First-principles data

Crystal & Space group & observed & Theory & Average volume per atom [A^3/atom] \\
\hline
MgLi2Br4 & Cmmm & - & r2SCAN+rVV10 & 23.0 \\
VZrI6 & P-31m & - & r2SCAN+D4 & 38.7 \\
TiHfBa2O6 & P4mm & - & DFT (r2SCAN) & 13.8 \\
RhTi5Sb2 & I4/mcm & volume 18.26 Å³/atom (diffraction) & DFT (r2SCAN) & 17.9 \\
SrCu3Ga2 & Cmcm & - & DFT (r2SCAN) & 17.6 \\
V3LiO3F7 & P1 & - & r2SCAN+U & 11.9 \\
AgIn3As2Se2 & P-4m2 & - & r2SCAN+rVV10 & 27.9 \\
Sr(H2PO2)2 & C2/c & volume 12.49 Å³/atom (293 K, diffraction) & r2SCAN+rVV10 & 12.0 \\
GaCu2S3 & Cc & - & DFT (r2SCAN) & 18.2 \\
Pd3Ge & I4/mcm & - & DFT (r2SCAN) & 14.9 \\
chalcopyrite SnMgAs2 & I-42d & - & HSEsol & 27.0 \\
sodium sulfide (Na2S) & P63/mmc & Na2S (Fm-3m): volume 23.39 Å³/atom (diffraction) & DFT (r2SCAN) & 20.1 \\
Ni12Fe3Li & Im-3m & - & DFT (r2SCAN) & 10.8 \\
Si3As4 & P-43m & - & DFT (r2SCAN) & 21.6 \\
Mg2Si & Fm-3m & volume 21.22 Å³/atom (diffraction) & DFT (r2SCAN) & 21.2 \\
CoSr2N2 & I4/mmm & - & DFT (r2SCAN) & 18.6 \\